crystal  space group  system  functional  remark  result  lab value
Ti3Ta2  P3m1  -  GGA-PBEsol  -  unit cell dimension a 2.885 Å; c lattice constant 23.89 Å; mass density 9.751 g/cm³; mean NN distance 2.862 Å  -
HfZr$_{3}$O$_{8}$  Pmmm, No. 47  -  GGA-PBE  -  unit cell dimension a 3.611 Å; b lattice parameter 5.107 Å; c lattice constant 7.222 Å; mass density 7.234 g/cm³; mean NN distance 2.205 Å  -
SrLa$_{2}$Sn$_{3}$O$_{9}$  P-3m1, No. 164  2.5 GPa  GGA-PBEsol  -  unit cell dimension a 5.836 Å; c lattice constant 7.166 Å; mass density 6.799 g/cm³; mean NN distance 2.193 Å; shortest O nearest-neighbour distance 2.034 Å; distance from oxygen to the furthest atom in its first coordination sphere 2.096 Å  -
SnGeO$_{4}$  Cmmm, No. 65  +0.5% (001) biaxial strain  GGA-PBEsol  -  unit cell dimension a 6.483 Å; b lattice parameter 6.595 Å; c lattice constant 3.050 Å; mass density 6.504 g/cm³; mean NN distance 1.934 Å; shortest O nearest-neighbour distance 1.893 Å  -
HfZr  P-6m2, No. 187  -1.5% (0001) biaxial strain  r2SCAN meta-GGA  -  unit cell dimension a 3.169 Å; c lattice constant 5.147 Å; mass density 10.00 g/cm³; mean NN distance 3.158 Å; shortest Zr nearest-neighbour distance 3.158 Å; distance from zirconium to the furthest atom in its first coordination sphere 3.169 Å  -
PbSnZr2O6  P4/mmm  -  GGA-PBEsol  -  unit cell dimension a 4.137 Å; c lattice constant 8.274 Å; mass density 7.088 g/cm³; mean NN distance 2.238 Å  -
Mg$_{14}$CdSb  P-6m2, No. 187  -  r2SCAN meta-GGA  doubtful: the k-mesh, or the interpolation on it, may be too coarse  unit cell dimension a 6.338 Å; c lattice constant 10.21 Å  -
MoReS$_{4}$  -  free-standing 2D crystal  DFT-LDA  -  unit cell dimension a 3.067 Å; b lattice parameter 5.423 Å; mean NN distance 2.373 Å; geometric thickness (center to center of the outermost atoms) 3.295 Å  -
Ca8Rh2Co3  Pm-3m  -  GGA-PBE  -  unit cell dimension a 6.864 Å  -
Ga$_{3}$Al$_{3}$P$_{2}$As$_{4}$  P3m1, No. 156  -  GGA-PBEsol  -  unit cell dimension a 3.948 Å; c lattice constant 19.50 Å; mass density 4.113 g/cm³; mean NN distance 2.406 Å; shortest Ga nearest-neighbour distance 2.369 Å; distance from gallium to the furthest atom in its first coordination sphere 2.454 Å  -
lead zirconate titanate 50/50 (Pb$_{2}$ZrTiO$_{6}$)  P4/mmm, No. 123  7.5 GPa  GGA-PBE  -  unit cell dimension a 5.671 Å; c lattice constant 4.048 Å; mass density 8.284 g/cm³; mean NN distance 2.144 Å; shortest Ti nearest-neighbour distance 1.939 Å; distance from titanium to the furthest atom in its first coordination sphere 2.024 Å  -
Na$_{5}$H$_{7}$Se$_{4}$O$_{18}$  P-1, No. 2  -1.2% (010) biaxial strain  r2SCAN meta-GGA  -  unit cell dimension a 5.852 Å; b lattice parameter 7.281 Å; c lattice constant 9.717 Å; mass density 3.089 g/cm³; mean NN distance 1.500 Å; shortest Na nearest-neighbour distance 2.263 Å  Na5H7Se4O18 (P-1): a = 5.954 Å (diffraction, on the paper's own axes)
WTiO4  C2/m  -0.5% biaxial strain in the (001) plane  GGA-PBE  -  unit cell dimension a 9.878 Å; b lattice parameter 3.802 Å; c lattice constant 7.961 Å; mass density 6.960 g/cm³; mean NN distance 1.960 Å; shortest Ti nearest-neighbour distance 1.928 Å  -
Al$_{3}$GaP$_{4}$  P-43m, No. 215  -0.8% (111) biaxial strain  GGA-PBE  -  unit cell dimension a 5.484 Å; mass density 2.764 g/cm³; mean NN distance 2.371 Å; shortest P nearest-neighbour distance 2.370 Å; distance from phosphorus to the furthest atom in its first coordination sphere 2.389 Å; lattice strain Δd/d$_{0}$ of the (111) planes 0.465 %  -
Mg4GdZn2Al6  Immm  -  PBE+U  -  unit cell dimension a 5.909 Å; b lattice parameter 9.014 Å; c lattice constant 9.675 Å  -
BaSrRu2O6  Amm2  +2.4% uniaxial strain along [100]  GGA-PBEsol  -  unit cell dimension a 7.640 Å; b lattice parameter 3.240 Å; c lattice constant 10.19 Å; mass density 6.890 g/cm³; mean NN distance 2.120 Å; shortest Sr nearest-neighbour distance 2.537 Å  -